Calculated properties

Crystal	Space group	Case	Functional	Remark	Result	experimental value
(001)-oriented ZrMoGe surface	Pnma, no. 62	d$_{slab}$ = 16.6 Å	PBEsol	-	average DOS within approximately ±0.2 eV of the Fermi level 0.552 states/eV per atom	-
V5Mn6Ge	Cmmm	-	PBEsol	-	magnetic moment per atom 0.1 μ_B/atom	-
SnSi$_5$C$_3$Ge$_3$	Pmm2, no. 25	neutral Sn on the Si site (site 4 of 5), 48-atom host supercell	SG4	-	average DOS within approximately ±0.4 eV of the Fermi level 0.128 states/eV per atom	-
(11-20)-oriented Ba$_2$N surface	R-3m, no. 166	d$_{slab}$ = 5.9 Å	r2SCAN	doubtful: it includes the strain energy of another functional's geometry	surface energy per unit area 0.4 J m-2	-
Mo5Pt4	I4/mmm	(110) surface, 11.8 Å film	HSE06	-	work function 4.5 eV	-
HfTaN$_2$	P-3m1, no. 164	Ti incorporated on the Hf sublattice, substituted fraction x = 1/9	r2SCAN+SOC	doubtful: it includes the strain energy of another functional's geometry	substitution energy E$_{sub}$ -0.4 eV	-
Ta$_3$Al$_2$C	P4$_1$32, no. 213	N incorporated on the C sublattice, substituted fraction x = 1/4	PBEsol	doubtful	substitution energy E$_{sub}$ -1.4 eV	-
In	I4/mmm, no. 139	-	PBEsol	-	average volume per atom 25 Å3/atom	volume = 25.49 Å³/atom (diffraction)
Ca$_2$PtGe$_2$	C2/m, no. 12	neutral Ge monovacancy (4-fold site), 30-atom host supercell	HISS	-	average DOS within approximately ±0.4 eV of the Fermi level 0.324 states/eV per atom	-
(110)-oriented Ag$_5$SF$_4$ surface	I4/m, no. 87	d$_{slab}$ = 11.0 Å	PBEsol	-	average nearest-neighbor distance 2.217 Å; film thickness (nucleus to nucleus) 10.33 Å; shortest nearest-neighbor distance 2.074 Å	-
InBiO2	-	(10-10) film, about 9 Å thick (on the ordered crystal's own axes), with Sb for the outermost Bi	PBEsol	doubtful	average DOS within approximately ±0.2 eV of the Fermi level 0.216 states/eV per atom	-
Pb$_2$SnSe$_2$Te	P3m1, no. 156	-	HSE06	-	theoretical largest gap near E$_F$ 0.679 eV; theoretical occupied-unoccupied gap 0.679 eV	-
La$_2$PbI$_2$	P-3m1, no. 164	Y incorporated on the La sublattice, substituted fraction x = 1/14	HSE06+D3(BJ)	-	substitution energy E$_{sub}$ 0.2 eV	-
(110)-oriented AuAlS$_2$ surface	P2/c, no. 13	d$_{slab}$ = 12.6 Å	r2SCAN+D4	-	surface energy per unit area 0.8 J m-2	-
CePdP	P6$_3$/mmc, no. 194	-	HSE06	-	theoretical bandgap 0.0 eV	-
GeSi$_3$C	Cm, no. 8	neutral Ge monovacancy (next to 3 C and 1 Si), 40-atom supercell, referenced to the pure elements	OFR2	doubtful: it includes the strain energy of another functional's geometry	formation enthalpy 3.3 eV	-
Ca$_5$Pt$_2$	C2/c, no. 15	-	HSE06	-	average DOS within approximately ±0.4 eV of the Fermi level 0.438 states/eV per atom	-
Zr$_3$RhN	-	(110) thin film, ca. 9 Å thick, in the ordered crystal's own setting	MS0	-	work function 3.2 eV	-
(001)-oriented Pd$_6$Au$_3$In$_2$Sb surface	Immm, no. 71	d$_{slab}$ = 12.9 Å	EV93	-	average DOS within approximately ±0.2 eV of the Fermi level 0.426 states/eV per atom	-
NbNi$_2$Te$_2$Se	P2$_1$/m, no. 11	two-dimensional (2D) nanosheet, 1 ML	HSE06+D3(BJ)	doubtful	work function 5.0 eV	-
ScNi8Au3	R3m	-	HSE06	doubtful: the average over energy may be far from the value at the Fermi level itself, and can even change the other way	average DOS within approximately ±0.4 eV of the Fermi level 0.588 states/eV per atom	-
VSnPtS$_6$	Cm, no. 8	-	HSE06+D3(BJ)	doubtful: it includes the strain energy of another functional's geometry	E$_{form}$ -0.7 eV/atom	-
(010)-oriented Mg$_2$C$_3$ surface	C2/m, no. 12	d$_{slab}$ = 9.3 Å	r2SCAN	-	ionization energy 4.3 eV	-
Ga$_2$AlN$_2$As	Imm2, no. 44	-	PBEsol	-	average volume per atom 14 Å3/atom	-